Simulation summary

With optB86b-vdW, we obtain for GeSiCSn (space group R3m) (remark: doubtful: it includes the strain energy of another functional's geometry) a ΔHf of 0.4 eV per atom.

Calculations on a sheet of GeBiSbTe4 (space group C2/m) (1 layer) with optB86b-vdW yield an EA of 4.3 eV.

Calculations on Pt3Ag2 (space group C2/m) with DFT (PBEsol) yield a ΔHf of 0.0 eV per atom.

With HSE06@PBE, we obtain for the (010) surface of Ta2O5 (space group Cmmm) (19.3 Å film) an EA of 4.0 eV. As measured, Ta2O5 (phase not stated) has an electron affinity of 3.2 eV.

With SevenNet-0 (machine-learned potential), we obtain for beta-trisilicon tetranitride a ΔHf of -1.2 eV per atom. As measured, Si3N4 (P63/m) has a formation enthalpy of -1.226 eV/atom (powder, 298.15 K, fluorine combustion calorimetry).

With DFT (PBE), we obtain for the neutral cesium vacancy in NaCl-type caesium iodide (cell size N_atoms = 32) a M_tot per cell of 0.933 μB and a maximum spin magnetic moment on a single atom of 0.138 μB.

With PET-MAD-S 1.6 (machine-learned potential), we obtain for a sheet of BiSbSTe2 a ΔHf of -0.3 eV per atom.

With PET-OMat-S (machine-learned potential), we obtain for Cu2InAl3 (space group Fmm2) a bulk modulus B0 of 83 GPa.

With DFT (PBE), we obtain for neutral nitrogen at an interstitial site in cubic cobaltosic oxide (Co-rich limit, 28-atom supercell) a ΔEf of 3.6 eV.

Calculations on the (010) facet of ordered TiSi0.5Ge0.5 (space group C2/m) (5.5 Å thick layer) with DFT (PBE) yield an average nearest-neighbor distance ⟨dNN⟩ of 2.637 angstrom, a film thickness measured between the outermost atomic centers of 3.936 angstrom and a minimum distance between any two atoms of 2.560 angstrom.

Calculations on HfMoN2 (space group P-6) with DFT (PBE) yield a ΔHf of -1.1 eV per atom.

With DFT (PBEsol), we obtain for a (001) film of Ru2Al3 (about 14 Å thick, with Ti for the outermost Al) a density of states within about 0.2 eV of the Fermi energy of 0.604 states/eV per atom, a spin polarization near the Fermi level of 5.29 % and a maximum spin magnetic moment on a single atom of 0.207 μB.